| Formula | Symmetry | Case | Functional | Calculated band-gap energy [eV] | experimental value |
|---|---|---|---|---|---|
| rhombohedral ordered MgGe<sub>0.5</sub>Si<sub>0.5</sub>O<sub>3</sub> | #146 | - | HSE06@PBE | 6.54 | - |
| SnSiO4 | P21/c | at 4 GPa | DFT (PBEsol) | 2.24 | - |
| orthorhombic Mg<sub>3</sub>CO | #67 | under 16 GPa pressure | DFT-LDA | 0.00 | - |
| As<sub>2</sub>Se<sub>3</sub> | - | atomically thin sheet | MS2 | 0.82 | - |
| trigonal ordered AlSe<sub>0.5</sub>S<sub>0.5</sub> | #156 | cell parameters taken from Ga<sub>2</sub>SeS | r2SCAN meta-GGA | 1.41 | - |
| HfWN2 | P-6m2 | +4.5% shear strain between [0001] and [11-20] | DFT-LDA | 0.00 | - |
| trigonal gallium indium nitride Ga<sub>2</sub>InN<sub>3</sub> | #164 | cell parameters taken from Sc<sub>2</sub>InN<sub>3</sub> | DFT-LDA | 0.00 | - |
| orthorhombic cesium telluride Cs<sub>2</sub>Te<sub>3</sub> | #36 | [100]–[010] shear strain: +2.25% | HSE06@PBE | 1.09 | - |
| trigonal ordered ZnS<sub>0.25</sub>Se<sub>0.5</sub>Te<sub>0.25</sub> | #156 | ε<sub>biax</sub> = +2.4% in the (0001) plane | HSE06@PBE | 1.25 | - |
| B3 AlAs | - | [001]–[110] shear strain: +3% | GW (G₀W₀@PBE) | 1.94 | unstrained AlAs (F-43m): band gap 2.16 eV |
| 2H-SiC | #186 | ε<sub>biax</sub> = +2% in the (0001) plane | DFT-LDA | 2.33 | unstrained SiC (2H, P63mc): band gap 3.2 eV |
| hexagonal hafnium molybdenum nitride HfMo<sub>2</sub>N<sub>3</sub> | #187 | ε<sub>biax</sub> = -2.4% in the (0001) plane | DFT (PBEsol) | 0.00 | - |
| CdSnPSb | R3m | at 6 GPa | LAK | 0.00 | - |
| tetragonal magnesium aluminum zirconium oxide MgAl<sub>2</sub>ZrO<sub>6</sub> | #123 | - | DFT (PBEsol) | 1.95 | - |
| tetragonal Eu<sub>3</sub>In<sub>2</sub>O<sub>5</sub>F<sub>2</sub> | #139 | cell parameters taken from Ba<sub>3</sub>In<sub>2</sub>O<sub>5</sub>F<sub>2</sub> | HSE03 | 0.00 | - |
| Cs2LiLaCl6 | P4/mmm | -3% biaxial strain in the (001) plane | DFT (PBEsol) | 3.48 | - |
| V4C3Si | P63/mmc | - | rev-vdW-DF2 | 0.00 | - |
| cubic ordered Hf<sub>0.5</sub>Zr<sub>0.5</sub>Mo<sub>2</sub> | #216 | under 10 GPa pressure | DFT (PBEsol) | 0.00 | - |
| tetragonal barium aluminum zirconium oxide BaAl<sub>2</sub>ZrO<sub>6</sub> | #123 | - | HSE06@PBE | 3.58 | - |
| trigonal ordered Sn<sub>0.2</sub>Si<sub>0.8</sub>C | #156 | [0001] axis strained by +2%, remaining dimensions unchanged | HSE06@PBE | 1.69 | - |
| trigonal zirconium tin selenide ZrSn<sub>3</sub>Se<sub>8</sub> | #164 | uniaxially strained by +1.5% along [1-100] | DFT-LDA | 0.00 | - |
| orthorhombic hafnium tin oxide HfSnO<sub>4</sub> | #65 | uniaxially strained by +1.2% along [100] | GW (G₀W₀@PBEsol) | 3.88 | - |
| InTaO3 | R32 | - | HSEsol | 0.24 | - |
| tetragonal barium bismuth tantalum oxide Ba<sub>2</sub>BiTaO<sub>6</sub> | #123 | cell parameters taken from Sr<sub>2</sub>BiTaO<sub>6</sub> | DFT (PBE) | 0.00 | Ba2BiTaO6 (R-3): band gap 3.2 eV (film, 40 nm, optical absorption) |